Simulation summary

TaSeTe (P3m1, #156), nanosheet, thickness of 2 layers by rVV10 => mean density of states in a window of roughly ±0.2 eV centred on E_F 0.701 states/eV per atom
GaSc2Al2N5 (C2/m, #12) by DFT-PBEsol => V/N 9.7 Å3/atom
Sn5PbSe8 (C2/m, #12) by r²SCAN+rVV10 => V/N 26.6 Å3/atom
YAlC (Cmcm), (110) surface, 6.5 Å film by rMS-RPBEl => mean density of states in a window of roughly ±0.2 eV centred on E_F 0.292 states/eV per atom
Nb2IrS6 (C2/m, #12), nanosheet, layer count 1 by vdW-DF => mean density of states in a window of roughly ±0.2 eV centred on E_F 0.170 states/eV per atom
TaNbS4 (I4_1md, #109) by MS1 (remark: doubtful: it includes the strain energy of another functional's geometry) => E_form -0.84 eV atom⁻¹
Hf3Cu4Si2 (P-62m, #189), neutral vacancy on the Cu sublattice (V_Cu) (9-fold site), supercell size: 27 atoms, reference: pure elements by DFT-PBEsol => E_form 1.02 eV
Ti5Sn(100) surface (Cmmm, #65), 6.0 Å thick film by SOGGA (remark: doubtful: it includes the strain energy of another functional's geometry) => surface energy per unit area 1.95 J/m²
Mg2Ge (P4/nmm, #129), Pb substituting for Mg (Pb_Mg) (12-fold site), 1 in every 16 substituted by DFT (LDA) => mean density of states in a window of roughly ±0.4 eV centred on E_F 0.278 states/eV per atom
KBiS2 (P-3m1, #164) by DFT-r2SCAN => V/N 27.6 Å3/atom [experiment: KBiS2 (R-3m): volume 27.18 Å³/atom (293 K, diffraction)]
Ta5W6Mo(001) surface (Immm, #71), 13.5 Å thick film by DFT (LDA) (remark: doubtful: it includes the strain energy of another functional's geometry) => surface energy per unit area 3.55 J/m²
Li6VSbO8 (P2, #3) by DFT-HSE06 => ΔE_mix vs. P2/c Li3VO4 and P2/c Li3SbO4 6.187 meV per atom